Task: estimate the r2SCAN result for cubic tantalum metal in Im-3m.
Answer: C44 79.42 GPa
Measurements on it find a C44 of 81.8 GPa (single crystal, 298 K, adiabatic).

Q: What does r2SCAN+rVV10 give for monoclinic germanium carbide in Cm (remark: doubtful)?
A: The N(E) within ~0.2 eV of EF is 0.043 states/eV per atom.

Q: What does PBE give for rhombohedral magnesium metatitanate in R3m?
A: The electron band mass is 0.46 m₀.

Q: What does PW91 give for tetragonal ordered Ga0.25Al0.75Se in I-42m (remark: doubtful: it includes the strain energy of another functional's geometry)?
A: The E_form is -0.38 eV per atom.

Task: estimate the SevenNet-l3i5 (machine-learned potential) result for tetragonal N2OSn2Ti in I4/mmm.
Answer: C11 156.1 GPa, C12 12.80 GPa, C13 24.32 GPa, C33 59.83 GPa and C44 -31.13 GPa

Task: estimate the SevenNet-l3i5 (machine-learned potential) result for trigonal lanthanum scandate in P3m1.
Answer: minimum optical phonon frequency ω_min at the Γ point (imaginary modes negative) 118.0 cm⁻¹

Q: What does WC give for orthorhombic Ti2W3 in Fmmm ((010) biaxial strain, ε = -2.25%)?
A: The N(E) within ~0.2 eV of EF is 1.083 states/eV per atom.

Q: What does PBEsol give for cubic antiperovskite AgCu3N?
A: The mean atomic volume is 11.7 Å3/atom.

Task: estimate the MACE-MPA-0 (machine-learned potential) result for ZnBi2TiO6 in R3.
Answer: C11 158.3 GPa, C12 87.06 GPa, C13 13.13 GPa, C33 98.20 GPa and C44 8.18 GPa

Task: estimate the HSEsol result for hexagonal ordered Mo0.5W0.5Te2 in P-6m2.
Answer: calculated band-gap energy 1.15 eV

Task: estimate the PBE result for orthorhombic MnPd2 in Pnma (uniaxial strain ∥ [001]: +1%).
Answer: total magnetic moment per atom 0.00 μB per atom

Q: What does GFN1-xTB (tight binding) give for trigonal As5In6N in P3m1 (remark: without LO-TO splitting)?
A: The highest optical phonon frequency at Γ is 434 cm⁻¹.

Q: What does r2SCAN give for Li2PdCd in Fm-3m?
A: The minimum optical phonon frequency ω_min at the Γ point (imaginary modes negative) is 88.89 cm⁻¹.

Task: estimate the PBE result for Ta2Co in I4/mcm (+1% biaxial strain in the (001) plane).
Answer: mean atomic volume 15.7 Å3/atom
Experimentally, unstrained Ta2Co (I4/mcm) has a volume of 15.49 Å³/atom (diffraction).

Q: What does PBEsol give for tetragonal Al4CoPt in P4/mmm (remark: without LO-TO splitting)?
A: The highest optical phonon frequency at Γ is 412 cm⁻¹.

Task: estimate the PBE result for trigonal Au3In2 in P-3m1 ((0001) biaxial strain, ε = -1%) (remark: doubtful).
Answer: strain-induced change in total energy 2.045 meV atom⁻¹

Q: What does r2SCAN+rVV10 give for Sn4S5Se3 in Cm?
A: The calculated minimum vertical band gap is 0.932 eV.
As measured, SnS1.25Se0.75 (alloy, P-3m1) has an optical gap of 1.71 eV (300 K, piezoreflectance).

Q: What does SCAN give for cubic Mg4O8SiSn in F-43m?
A: The E_form is -2.81 eV per atom.

Task: estimate the LDA result for tetragonal AlMo in P4/mmm.
Answer: calculated band-gap energy 0.00 eV

Task: estimate the PBE result for monoclinic In3LuO6 in Cm (constrained to the GaIn3O6 lattice).
Answer: average nearest-neighbor distance 2.103 Å and mean distance between the lutetium site and the 4 closest atoms 2.165 Å

Q: What does PBE give for TiTaMo6 in P4/mmm (+1% uniaxial strain along [100])?
A: The calculated band-gap energy is 0.00 eV.

Q: What does GFN1-xTB (tight binding) give for orthorhombic CoNiSi2 in Pmn21 ((100) biaxial strain, ε = -1%)?
A: The strain-induced change in total energy is 1.576 meV atom⁻¹ and the avg. in-plane stress (+ = tension) is -1.504 GPa.

Task: estimate the r2SCAN+D3(BJ) result for cubic AlLa3 in Pm-3m.
Answer: mean atomic volume 30.2 Å3/atom

Task: estimate the PBE0@PBE result for Ga4Se3S in P3m1.
Answer: calculated minimum vertical band gap 2.575 eV

Q: What does PBE give for cubic Ru3Ta in Pm-3m?
A: The incompressibility is 278 GPa.

Task: estimate the PBE+D3 result for Bi2Te3 in R-3m (-1.2% biaxial strain in the (0001) plane).
Answer: calculated band-gap energy 0.33 eV
Measurements on unstrained Bi2Te3 (trigonal, R-3m) find a band gap of 0.13 eV.

Q: What does LDA give for α-AuF6O2 (P = 2 GPa) (remark: doubtful: the result may owe much to the strain of another method's geometry)?
A: The N(E) within ~0.2 eV of EF is 0.872 states/eV per atom.

Q: What does GFN1-xTB (tight binding) give for tetragonal ordered In0.5Ga0.5N in P-4m2?
A: The incompressibility is 87 GPa.

Task: estimate the PBE+D3 result for LiAg2Ga in Fm-3m.
Answer: mean atomic volume 15.4 Å3/atom

Q: What does LDA give for trigonal C2SiTi in P3m1?
A: The directional harmonic mean hole mass ⟨1/mh*⟩⁻¹ is 1.409 m₀.

Q: What does MACE-MPA-0 (machine-learned potential) give for trigonal Co5Cu in P-3m1?
A: The C44 is 76.34 GPa.

Task: estimate the PBEsol result for cubic titanium difluoride in Fm-3m.
Answer: G_VRH 61.02 GPa, aggregate Young's modulus Y (VRH) 157.4 GPa, largest on-site spin moment 1.685 μ_B, VRH Poisson's ratio 0.290, isotropic aggregate VP 6.917 km s⁻¹ and polycrystalline transverse sound velocity 3.765 km s⁻¹